Calculated properties

According to r2SCAN, Ta2O5 (tantala) (space group #59) has a cell volume per atom of 13.9 Å³ per atom. When Ta2O5 (Pmmm) is measured, the volume is 12.73 Å³/atom (diffraction). At the PBE+D3(BJ) level, a neutral vacant molybdenum site (next to 3 S and 3 Te) in Mo2S2SeTe (space group #156) (24-atom supercell, elemental reference states) shows a ΔE_f of 3.94 eV. At the CHGNet 0.3.0 (machine-learned potential) level, the (100) surface of CeFeSi (space group P4/nmm) (6.0 Å film) shows a surface energy per unit area of 0.92 J m-2. According to r2SCAN, the (010) Al3InP2Sb2 surface (space group #8) (thickness t = 4.2 Å) (remark: doubtful: it includes the strain energy of another functional's geometry) has a surface energy per unit area of 0.56 J m-2. According to HSE06@PBE, the (11-20) ordered Al0.5Ga0.5N surface (space group #156) (thickness t = 6.3 Å) has an electron affinity of 3.32 eV. At the PBEsol level, the (001) surface plane of FeB (iron monoboride) (space group #62) (thickness t = 4.0 Å) shows a surface energy per unit area of 3.23 J m-2. According to LDA, the (001) rutile iridium dioxide surface (thickness t = 7.9 Å) has a work function φ of 4.84 eV. According to PBE+D3, the (010) ordered Mg0.5Zn0.5O surface (space group #8) (thickness t = 6.5 Å) (remark: doubtful: it includes the strain energy of another functional's geometry) has a surface energy per unit area of 1.48 J m-2. According to r2SCAN, the (10-11) O2Ti3 surface (space group #167) (thickness t = 8.4 Å) has a work function φ of 2.83 eV. According to PBE, the (001) surface of alpha-cristobalite SiO2 (space group P41212) (5.3 Å film) has a mean NN distance of 1.577 Å, a geometric slab thickness excluding atomic radii of 4.369 Å and a separation of the closest pair of atoms of 1.528 Å. At the PBEsol level, the (001) surface plane of AgP2 (silver diphosphide) (space group #14) (thickness t = 14.2 Å) shows a calculated band gap of 0.24 eV. According to HSE06, the (11-20) surface of MgHgZnTe3 (space group P3m1) (11.2 Å film) has an electron affinity of 3.67 eV.